Within PBEsol, LuNiC2 (#38) (remark: the lattice has imaginary phonons at 295 K in one or more functionals) is found to have a lattice parameter along the a axis of 3.4145 angstrom, a b of 4.4539 angstrom and a c-axis length of 5.8803 angstrom. As measured, it has a = 3.447, b = 4.473, c = 5.979 Å (orthorhombic CeNiC2-type, Amm2 setting, powder XRD, on the paper's own axes).